DFT results

According to DFT-PBEsol, Al$_2$B$_2$PAs$_3$ (Cm, #8) has a CBM effective mass of 0.28 m_e.
At the HISS level, Ba$_2$HfMnO$_6$ (Fm$\bar{3}$m, #225) (remark: not the ground state; without LO-TO splitting) shows an ω$_{max}$(Γ) of 794 cm-1.
According to DFT-r2SCAN, Au$_3$BiTe$_4$ (C2/m, #12) has a density of 9.822 g/cm^3, a mean nearest-neighbor separation of 2.807 Å, a unit cell dimension a of 11.62 Å, a lattice parameter b of 8.468 Å, a c-axis lattice parameter of 4.505 Å and a β (conventional cell) of 91.86 degrees.
According to SevenNet-0 (machine-learned potential), Ta$_3$W$_2$V (P4/mmm, #123) has a volume of 16.6 A^3/atom.
According to DFT-PBEsol, La$_2$PtZnSi$_2$ (P$\bar{6}$m2, #187) has a bulk modulus B of 92 GPa.
According to vdW-DF3-opt2, Ga$_4$In$_2$N$_2$Sb$_3$As (P1, #1) (remark: doubtful: it includes the strain energy of another functional's geometry) has a mixing energy relative to Ga$_2$InNSb$_2$ and Ga$_2$InNAs$_2$ in the Imm2 structure of 11.24 meV atom⁻¹.
At the DFT-PBEsol level, Ag$_6$AsPS$_8$ (Pm, #6) (uniaxial strain ∥ [100]: -2.4%, transverse dimensions constant) shows a softest optical mode frequency at q = 0 (negative if unstable) of 21.63 cm-1.
In the lab, unstrained BN (P63/mmc) shows a volume of 9.04 Å³/atom (diffraction). At the DFT (LDA) level, h-BN (uniaxial [11$\bar{2}$0] strain of -0.5%) shows a volume of 8.7 A^3/atom.
At the optB88-vdW level, B$_2$NP (P3m1, #156) shows a softest optical mode frequency at q = 0 (negative if unstable) of 270.5 cm-1.
At the DFT-r2SCAN level, HgZnSeS (Cc) (+2.4% uniaxial strain along [010]) shows a theoretical lowest direct bandgap of 0.590 eV.
At the DFT-r2SCAN level, Au3SnSb2 (I4/mmm) shows a density of 11.36 g/cm^3, a mean nearest-neighbor separation of 2.794 Å, a unit cell dimension a of 4.004 Å, a c-axis lattice parameter of 17.38 Å and an average distance from the Sn site to its 6 nearest neighbors of 2.870 Å.
At the DFT-r2SCAN level, W$_2$IrRu (Cmmm, #65) shows a mean density of states in a window of roughly ±0.2 eV centred on E$_F$ of 0.727 states/eV per atom, an average v$_F$ of 5.651 10⁵ m/s, a VRH shear modulus G of 167.1 GPa, an E$_{VRH}$ of 431.3 GPa, a VRH Poisson's ratio of 0.290 and a longitudinal wave velocity of the polycrystalline aggregate of 5.540 km s⁻¹.
At the DFT-HSE06 level, Mn$_2$CdHgS$_3$Se (Pm, #6) (lattice parameters set to Zn$_2$CdHgS$_3$Se values) shows a net magnetic moment μ of 1.25 μ_B/atom.
At the PET-OMat-S (machine-learned potential) level, Ag$_4$Br$_3$I (I$\bar{4}$2m, #121) shows a c$_{44}$ of 8.13 GPa, a VRH Poisson's ratio of 0.412, a longitudinal wave velocity of the polycrystalline aggregate of 2.599 km s⁻¹, a polycrystalline shear wave velocity of 1.003 km s⁻¹ and a Debye temperature from elastic wave velocities of 106.0 K.
At the r2SCAN+rVV10 level, ScTiPt$_2$ (P4/mmm, #123) shows a volume of 16.6 A^3/atom.
At the DFT (LDA) level, Sr$_2$Ca$_2$As$_2$S (I4/mmm, #139) shows an enthalpy of formation of -1.38 eV atom⁻¹.
According to r2SCAN+SOC, K2CdGeSe4 (I-4) has an enthalpy of formation of -0.94 eV atom⁻¹.
According to DFT-HSE06, Ba4RhAsBrCl (P2/m) has a theoretical bandgap of 1.18 eV.
As measured, unstrained Ru (P63/mmc) has a band gap of 0 eV (a metal, no gap). According to DFT-HSE06, hcp Ru (uniaxial [1$\bar{1}$00] strain of +2%) has a theoretical bandgap of 0.00 eV.
At the DFT-HSE06 level, Ruddlesden-Popper Ba$_2$SnO$_4$ (I4/mmm, #139) (-1.6% (001) biaxial strain) shows a theoretical bandgap of 4.52 eV.
At the DFT-HSE06 level, VPd$_7$ (I4/mmm, #139) (uniaxial [110] strain of +2%) shows a theoretical bandgap of 0.00 eV.
At the SevenNet-0 (machine-learned potential) level, Ti$_2$Pt$_2$Ni$_2$InAl (P$\bar{4}$m2, #115) (uniaxial [001] strain of -1%) (remark: without LO-TO splitting) shows an ω$_{max}$(Γ) of 285 cm-1.
According to GFN1-xTB (tight binding), Ag$_2$TeI$_4$ (I4/m, #87) (-1.6% (100) biaxial strain) has a theoretical bandgap of 2.46 eV.
At the DFT-PBEsol level, Rb3NbSe3Te (R3m) shows a total (electronic + ionic) dielectric constant of 8.9.
At the BEEF-vdW level, Sc$_2$InAlN$_4$ (P4mm, #99) shows an enthalpy of formation of -1.03 eV atom⁻¹.
At the DFT-PBEsol level, Nb$_4$CN (I$\bar{4}$m2, #119) (remark: without LO-TO splitting) shows an ω$_{max}$(Γ) of 664 cm-1.
At the DFT (LDA) level, Pb$_2$SnI$_6$ (R$\bar{3}$m, #166) (remark: without LO-TO splitting) shows an ω$_{max}$(Γ) of 151 cm-1.
According to BEEF-vdW, FrNiH (Cmcm, #63) has a theoretical bandgap of 0.00 eV.
At the r2SCAN+rVV10 level, LaInO (P4/nmm) shows a volume of 23.5 A^3/atom.
At the PBEsol0 level, ScAlN$_2$ (P$\bar{3}$m1, #164) shows a theoretical lowest direct bandgap of 3.110 eV.
At the DFT-r2SCAN level, CrB-type YGe (Cmcm) (-1.2% uniaxial strain along [100]) shows a longest Ge bond length in the first coordination shell of 3.199 Å and a mean transverse strain ε$_{trans}$ of 0.380 %.
At the DFT-PBEsol level, CaGe (Cmcm, #63) ((001) biaxial strain, ε$_∥$ = +3%, ε$_⊥$ = 0) (remark: without LO-TO splitting) shows an ω$_{max}$(Γ) of 208 cm-1.